Crystal & Symmetry & Case & observed & Functional & Result \\
\hline
chalcopyrite AgAlSe₂ & - & -0.5% biaxial strain in the (001) plane & - & HSE06 & strain perpendicular to the (001) plane 0.702 % \\
Zr2STe3 & Pm & - & - & r2SCAN+rVV10 & mass density 5.600 g cm⁻³; mean NN distance 2.734 angstrom; unit-cell edge length a 6.691 angstrom; length of lattice vector b 3.911 angstrom; lattice parameter c 6.769 angstrom; β angle of the conventional unit cell 90.86 deg \\
AlRu₂Ti₃ & P4/mmm & - & - & r2SCAN & mass density 6.929 g cm⁻³; mean NN distance 2.655 angstrom; unit-cell edge length a 3.109 angstrom; lattice parameter c 9.242 angstrom; mean Ru-site bond distance (CN = 12) 2.799 angstrom \\
Al₂BaO₈Ti₂ & P3̄ & - & - & rigid-ion Morse (force field) & bulk modulus K 66 GPa \\
Co₇CuN₂ & P4/mmm & - & - & MVS & magnetic moment 1.20 Bohr magnetons per atom \\
L12 Pd₃Ti & Pm3̄m & -1.2% biaxial strain in the (111) plane & unstrained Pd3Ti (Pm-3m): volume 13.94 Å³/atom (diffraction) & HSE06 & cell volume per atom 14.4 Å^3/atom \\
L12 AuCu₃ & Pm3̄m & - & volume 13.08 Å³/atom (diffraction) & EAM (force field) & cell volume per atom 13.0 Å^3/atom \\
AgAuPd₂Zn & Cmcm & - & - & r2SCAN+SOC & average DOS within approximately ±0.2 eV of the Fermi level 0.273 states/eV per atom \\